DFT results

We ran PET-OMat-S (machine-learned potential) on ordered Cd0.75Hg0.25Se in R3m and found that its volume per atom is 30.1 A^3/atom. When rock-salt RbH is calculated with PET-OMAD-S (machine-learned potential), the volume per atom is 26.1 A^3/atom. Experimentally, RbH (Fm-3m) has a volume of 27.50 Å³/atom (diffraction). We ran DFT (PBEsol) on CaScSe2 in P4/mmm and found that its volume per atom is 22.1 A^3/atom. When Au2GaSb in R3m is calculated with HISS+SOC, the volume per atom is 21.0 A^3/atom. We ran DFT (PBEsol) on Co2ZrLaSi2 in P-3m1 and found that its volume per atom is 17.2 A^3/atom. We ran EAM (force field) on PtNi2Co6Ti3 in C2/m and found that its volume per atom is 12.8 A^3/atom. When CsErS2 in R-3m is calculated with r2SCAN50, the volume per atom is 28.5 A^3/atom. When BaPdSiGe2 in I4mm (+1% biaxial strain in the (100) plane) is calculated with r2SCAN+SOC, the volume per atom is 21.3 A^3/atom. We ran SOGGA11 on FeVB2 in Amm2 (pressurized to 10 GPa) and found that its volume per atom is 8.7 A^3/atom. We ran DFT (r2SCAN) on CuAl2-type NiTa2 ((100) in-plane biaxial strain of +2%) and found that its volume per atom is 15.8 A^3/atom. Experimentally, unstrained NiTa2 (I4/mcm) has a volume of 15.55 Å³/atom (diffraction). We ran BLYP on InAl2NAs2 in Imm2 and found that its volume per atom is 21.4 A^3/atom. When InIr2Mg in Fm-3m is calculated with DFT (r2SCAN), the volume per atom is 15.7 A^3/atom. We ran rVV10 on HgP2 in P63/mmc and found that its volume per atom is 23.8 A^3/atom. We ran DFT (PBEsol) on TiSiC2 in P3m1 (pressurized to 3 GPa) and found that its volume per atom is 11.3 A^3/atom. When ordered CdGe0.5Si0.5Bi2 in I-4 is calculated with hybrid DFT (HSE06), the volume per atom is 34.1 A^3/atom. When Sc2HfN2 in Immm is calculated with DFT (PBEsol), the volume per atom is 13.6 A^3/atom. When Bi2BaO4 in C2/m (pressurized to 6 GPa) is calculated with r2SCAN+D3(BJ), the volume per atom is 16.7 A^3/atom. We ran AM05 on Zr3PtAl3Ge2 in P-62m and found that its volume per atom is 17.2 A^3/atom. We ran r2SCAN+rVV10 on Sr2TeI2 in P-3m1 and found that its volume per atom is 42.2 A^3/atom. We ran DFT (r2SCAN) on AgPtW in P4/nmm and found that its volume per atom is 16.0 A^3/atom. We ran Stillinger-Weber (force field) on Cd5ZnTe6 in P3m1 and found that its volume per atom is 32.9 A^3/atom. We ran DFT (r2SCAN) on KBr in Cmcm and found that its volume per atom is 44.8 A^3/atom. Experimentally, KBr (Fm-3m) has a volume of 35.69 Å³/atom (diffraction). We ran DFT (PBEsol) on Sn4As7N in R3 and found that its volume per atom is 22.3 A^3/atom. When TlLi2I3 in P-4m2 (pressurized to 2 GPa) is calculated with DFT (PBEsol), the volume per atom is 30.1 A^3/atom. We ran DFT (r2SCAN) on ZnIn3 in Pm-3m and found that its volume per atom is 23.3 A^3/atom. When ordered In2.5Al0.5P2Bi in P3m1 is calculated with DFT (PBEsol), the volume per atom is 28.2 A^3/atom. When AuNaI2 in P63/mmc is calculated with PET-OMAD-S (machine-learned potential), the volume per atom is 41.9 A^3/atom. We ran WC on alpha-CaF2 and found that its volume per atom is 13.3 A^3/atom. Experimentally, it has a volume of 13.58 Å³/atom (diffraction). We ran rev-vdW-DF2 on Na5H3F2 in C2/m and found that its volume per atom is 13.1 A^3/atom. When Cd3HgTe4 in R3m (at 0.5 GPa) is calculated with DFT (PBEsol), the volume per atom is 33.8 A^3/atom. When Se2S in C2 is calculated with r2SCAN+D3(BJ) (remark: doubtful: it relaxed to a cell whose proportions differ from the given one's by over 8%), the volume per atom is 26.3 A^3/atom. When CaAl2Si2 in P63/mmc is calculated with DFT (PBEsol), the volume per atom is 20.6 A^3/atom. Measurements on CaAl2Si2 (P-3m1) find a volume of 21.11 Å³/atom (diffraction).